{"compound": "chalcopyrite CdGeAs2", "space_group": "I-42d, No. 122", "method": "PET-OMAD-S (machine-learned potential)", "direction-averaged lattice contribution to the thermal conductivity at room temperature [W/(m·K)]": 6.081, "phonon thermal conductivity perpendicular to the c-axis at room temperature [W/(m·K)]": 6.279, "c-axis lattice thermal conductivity at room temperature [W/(m·K)]": 5.686, "orientation-averaged phonon thermal conductivity at room temperature for isotopically pure material [W/(m·K)]": 6.152, "measured": "thermal conductivity 4.8 W/(m K), thermal conductivity 4.18 W/(m K) (single crystal, in the basal plane)"}
{"compound": "LN-type TiZnO3", "method": "PET-MAD-S 1.6 (machine-learned potential)", "direction-averaged lattice contribution to the thermal conductivity at room temperature [W/(m·K)]": 5.218, "phonon thermal conductivity perpendicular to the c-axis at room temperature [W/(m·K)]": 5.035, "c-axis lattice thermal conductivity at room temperature [W/(m·K)]": 5.585, "orientation-averaged phonon thermal conductivity at room temperature for isotopically pure material [W/(m·K)]": 5.261}
{"compound": "Zr3N4", "space_group": "Fd-3m, No. 227", "method": "DFT (PBEsol)", "remark": "doubtful", "direction-averaged lattice contribution to the thermal conductivity at room temperature [W/(m·K)]": 9.472, "orientation-averaged phonon thermal conductivity at room temperature for isotopically pure material [W/(m·K)]": 9.575}
{"compound": "zinc-blende BeTe", "method": "PET-OMat-S (machine-learned potential)", "direction-averaged lattice contribution to the thermal conductivity at room temperature [W/(m·K)]": 78.25, "orientation-averaged phonon thermal conductivity at room temperature for isotopically pure material [W/(m·K)]": 158.1}
{"compound": "LaSi2TaO8", "space_group": "I-4, No. 82", "method": "r2SCAN meta-GGA", "remark": "doubtful: two programs disagree under PBEsol", "direction-averaged lattice contribution to the thermal conductivity at room temperature [W/(m·K)]": 3.327, "phonon thermal conductivity perpendicular to the c-axis at room temperature [W/(m·K)]": 3.914, "c-axis lattice thermal conductivity at room temperature [W/(m·K)]": 2.154, "orientation-averaged phonon thermal conductivity at room temperature for isotopically pure material [W/(m·K)]": 3.331}
{"compound": "Si", "space_group": "Ia-3", "system": "-2% biaxial strain in the (001) plane", "method": "PET-OMat-S (machine-learned potential)", "remark": "metallic, and in good metals electrons carry most of the heat; the lattice part leaves out scattering by electrons, so may be too high", "direction-averaged lattice contribution to the thermal conductivity at room temperature [W/(m·K)]": 22.73, "orientation-averaged phonon thermal conductivity at room temperature for isotopically pure material [W/(m·K)]": 23.21, "measured": "unstrained Si (Ia-3): thermal conductivity 20 W/(m K) (polycrystal, 300 K, measured total)"}
{"compound": "MgCdSSe", "space_group": "P3m1", "system": "-1.5% biaxial strain in the (0001) plane", "method": "PET-OMAD-S (machine-learned potential)", "direction-averaged lattice contribution to the thermal conductivity at room temperature [W/(m·K)]": 7.123, "phonon thermal conductivity perpendicular to the c-axis at room temperature [W/(m·K)]": 7.607, "c-axis lattice thermal conductivity at room temperature [W/(m·K)]": 6.156, "orientation-averaged phonon thermal conductivity at room temperature for isotopically pure material [W/(m·K)]": 7.317}
{"compound": "r-BN", "system": "external pressure of 3 GPa", "method": "rev-vdW-DF2", "remark": "doubtful: two programs disagree under rev-vdW-DF2", "direction-averaged lattice contribution to the thermal conductivity at room temperature [W/(m·K)]": 300.1, "phonon thermal conductivity perpendicular to the c-axis at room temperature [W/(m·K)]": 440.8, "orientation-averaged phonon thermal conductivity at room temperature for isotopically pure material [W/(m·K)]": 353.1, "measured": "BN (h-BN, P63/mmc) at ambient pressure: thermal conductivity 602 W/(m K) (in the basal plane, 298 K, trilayer, uncertainty 247); BN (zinc blende, F-43m) at ambient pressure: thermal conductivity 740 W/(m K) (300 K, highest experimentally achieved)"}
{"compound": "BaTe", "space_group": "Pm-3m", "method": "DFT (PBEsol)", "remark": "doubtful: two programs disagree under PBEsol", "direction-averaged lattice contribution to the thermal conductivity at room temperature [W/(m·K)]": 1.700, "orientation-averaged phonon thermal conductivity at room temperature for isotopically pure material [W/(m·K)]": 1.707}
{"compound": "ordered GaAs0.25Sb0.75", "space_group": "Pmm2, No. 25", "method": "PET-OMat-S (machine-learned potential)", "direction-averaged lattice contribution to the thermal conductivity at room temperature [W/(m·K)]": 15.09, "orientation-averaged phonon thermal conductivity at room temperature for isotopically pure material [W/(m·K)]": 15.29, "measured": "GaAs0.25Sb0.75 (alloy, F-43m): thermal conductivity 0.058 W/(cm K) (ceramic, 300 K, total, hot pressed)"}
{"compound": "GaInO3", "space_group": "R32, No. 155", "method": "PET-MAD-S 1.6+D3(BJ) (machine-learned potential)", "direction-averaged lattice contribution to the thermal conductivity at room temperature [W/(m·K)]": 10.36, "phonon thermal conductivity perpendicular to the c-axis at room temperature [W/(m·K)]": 10.62, "c-axis lattice thermal conductivity at room temperature [W/(m·K)]": 9.857, "orientation-averaged phonon thermal conductivity at room temperature for isotopically pure material [W/(m·K)]": 10.39}
{"compound": "O3-CoNaO2", "method": "r2SCAN meta-GGA", "direction-averaged lattice contribution to the thermal conductivity at room temperature [W/(m·K)]": 41.09, "phonon thermal conductivity perpendicular to the c-axis at room temperature [W/(m·K)]": 53.72, "orientation-averaged phonon thermal conductivity at room temperature for isotopically pure material [W/(m·K)]": 41.12, "measured": "thermal conductivity 37 W/(m K) (in the basal plane, 300 K)"}